First-principles data

[OFR2] Mg7CdGe4O16 (P2/m, #10), long dopant–dopant distance (remark: doubtful: it includes the strain energy of another functional's geometry): interaction energy of the pair (negative for attraction) = 0.065 eV
[r²SCAN+SOC] Sr2Pb (Pnma), (001) surface, 5.0 Å film (remark: doubtful: so small a gap may close between the k-points): theoretical band gap = 0.03 eV
[sX-LDA] CaH2CdO2Cl2 (P3m1): theoretical widest gap near the Fermi level = 4.319 eV, theoretical gap between filled and empty levels = 4.319 eV
[HSE06 hybrid DFT] BaSrIn (F-43m), (110) surface, 11.5 Å film (remark: doubtful: it includes the strain energy of another functional's geometry): surface energy = 0.40 J/m2
[DFT (PBEsol)] NiPt (P3m1, #156), (11-20) surface plane, slab thickness = 5.3 Å: work function = 5.12 eV
[HSE06 hybrid DFT] Co2Ge, (100)-oriented film, with a thickness of about 7 Å (remark: doubtful: the run may have ended in a false, metastable or unconverged electronic or spin state): work function = 4.48 eV
[optB88-vdW] Ta2NbCN2 (P3m1, #156): density of states within about 0.2 eV of the Fermi level = 0.411 states/eV per atom
[r2SCAN meta-GGA] Cd3ZnS3Te (Cm, #8), (0 1 0) surface plane, slab thickness = 6.2 Å: electron affinity = 3.70 eV
[r2SCAN meta-GGA] V7Rh (Im-3m, #229): lattice constant a = 5.952 Å
[r2SCAN meta-GGA] hexagonal InGaO3 (P63/mmc), Cu substituting for Ga, 1 in 6: lattice constant a = 3.349 Å, lattice constant c = 11.90 Å, mean distance from the doped site to its 5 nearest neighbours = 1.942 Å, change in volume per atom = -0.231 %
[BEEF-vdW] Y2Co2Ga (C2/m, #12), Ga-site Hg (Hg_Ga), site fraction 1/6 (remark: doubtful): net spin moment of the cell = 5.04 μB
[DFT (PBEsol)] SrCo2Sb2 (I4/mmm), (101) surface, 12.0 Å film: surface energy = 1.01 J/m2
[DFT (PBEsol)] W3Mo3Cr2N8 (P3m1, #156), Mo-site Sb (Sb_Mo) (site 3 of 3), dopant: Sb, 16.7%: density of states within about 0.4 eV of the Fermi level = 0.470 states/eV per atom
[r2SCAN meta-GGA] NiAs-type MgTe (P63/mmc, #194), Mg-site Rh (Rh_Mg), site fraction 1/18: net spin moment of the cell = 0.996 μB, largest spin moment on one atom = 0.721 μB
[HSE06 hybrid DFT] CaY2Au2AgIn3 (Imm2, #44): theoretical band gap = 0.00 eV
[r2SCAN meta-GGA] Cs2TiP2 (Ibam): lattice constant a = 7.701 Å, lattice constant b = 14.20 Å, lattice constant c = 6.476 Å
[DFT (PBEsol)] MnIr4 (I4/m, #87) (remark: not the ground state): volume = 13.5 Å³/atom
[DFT-LDA] NiZn6 (Cmcm, #63), neutral Zn vacancy (V_Zn) (next to 2 Ni and 7 Zn), supercell size: 28 atoms, chemical potential limit: Ni-rich (remark: doubtful: it includes the strain energy of another functional's geometry): defect formation energy = 1.28 eV
[DFT (PBEsol)] Al2Ge2O7 (P21/c, #14): volume = 11.5 Å³/atom; vs experiment: Al2Ge2O7 (C2/c): volume 11.39 Å³/atom (diffraction)
[optB88-vdW] Au3Ag3In2 (Pmmm, #47): density of states within about 0.4 eV of the Fermi level = 0.285 states/eV per atom
[r2SCAN meta-GGA] Y2CrMnO6 (P21/c, #14), (0 1 0) surface plane, slab thickness = 8.5 Å (remark: not the ground state): electron affinity = 3.73 eV
[HSE12] Zr4RhGa (I422): theoretical band gap = 0.00 eV
[r2SCAN meta-GGA] FeW3B4 (Pc, #7): mean distance from W to its 7 nearest neighbours = 2.329 Å, mean distance from Fe to its 7 nearest neighbours = 2.310 Å
[DFT (PBEsol)] IrCoCu2Al6 (P3m1), Mn substituting for Ir, 1 in 4: substitution energy = 2.31 eV